## In₄CuAg (P4/mmm)
HSE06 hybrid DFT results
V/N: 23 Å³ per atom

## 2H-CuAlO2 (P63/mmc)
PET-OMAD-S (machine-learned potential) results
V/N: 10 Å³ per atom
experimental value: volume = 9.99 Å³/atom (diffraction)

## ZrSr₂O₄ (Pbam)
PET-MAD-S 1.6+D3(BJ) (machine-learned potential) results
V/N: 15 Å³ per atom

## NbCuAg (P63/mmc)
r2SCAN meta-GGA results
V/N: 15 Å³ per atom

## InRh₂Fe (Fm3̄m)
DFT-LDA results
V/N: 14 Å³ per atom

## hexagonal tantalum diboride, uniaxial [112̄0] strain of -3%
WC results
V/N: 9 Å³ per atom
experimental value: unstrained TaB2 (P6/mmm): volume = 8.93 Å³/atom (diffraction)

## Ga₂Rh₂Y (Fmmm)
DFT (PBEsol) results
V/N: 17 Å³ per atom

## SnGe₇Si₄ (P3m1)
HSE06 hybrid DFT results
V/N: 23 Å³ per atom

## InAu₉Sb₂ (P3̄m1)
rVV10 results
V/N: 20 Å³ per atom

## Hg₃K₃Rb₃Te₂Se (Imm2)
PBEsol+D3(BJ) results
V/N: 31 Å³ per atom

## RuWTiC (P6̄m2)
SCAN results
V/N: 13 Å³ per atom

## InScTe₂ (P6₃/mmc)
MACE-MPA-0 (machine-learned potential) results
V/N: 31 Å³ per atom

## PdCaO₃ (P6₃mc)
DFT (PBEsol) results
V/N: 13 Å³ per atom

## SnSrSe₂ (Cm)
PET-MAD-S 1.6 (machine-learned potential) results
V/N: 30 Å³ per atom

## GaZnLa₂ (P4/mmm)
TM results
V/N: 26 Å³ per atom

## HfSr₆O₈ (Fm3̄m)
r2SCAN meta-GGA results
V/N: 17 Å³ per atom